| crystal | space group | case | functional | result | observed |
|---|---|---|---|---|---|
| trigonal MnPdPtO6 | No. 163 | - | rev-vdW-DF2 | net spin moment 0.33 Bohr magnetons per atom | - |
| monoclinic C7H5F2NO | No. 4 | - | HSE06+D3(BJ) | computed lowest direct band-gap energy E_dir 5.073 eV | - |
| orthorhombic indium sesquioxide (In2O3) | No. 63 | - | DFT-PBEsol | V/N 11.9 Å³/atom | In2O3 (R-3c): volume = 12.61 Å³/atom (diffraction) |
| rhombohedral SrCaO2 | No. 166 | biaxial ε∥ = +2%, (0001) plane | rigid-ion Morse (force field) | V/N 15.5 Å³/atom | - |